DFT results

Hf₂GaC (R3̄m)
functional: DFT-HSE06
lowest optical phonon at the zone centre (negative if imaginary): 116.6 cm⁻¹

orthorhombic ZnAs
functional: DFT-PBEsol
lowest optical phonon at the zone centre (negative if imaginary): 50.51 cm⁻¹
mean lattice thermal conductivity at 300 K: 2.863 W/(m K)
mean lattice thermal conductivity at 300 K with a single isotope of each element: 2.875 W/(m K)
expt.: thermal conductivity 2 W/(m K) (295 K, total conductivity measured at 2-400 K)

Pt₂AuAg₃ (P4/mmm), under 3 GPa pressure
functional: DFT-HSE06
lowest optical phonon at the zone centre (negative if imaginary): 48.88 cm⁻¹

CuAu-ordered CuInS₂, under biaxial strain of +1% in the (001) plane
functional: BEEF-vdW
lowest optical phonon at the zone centre (negative if imaginary): 65.76 cm⁻¹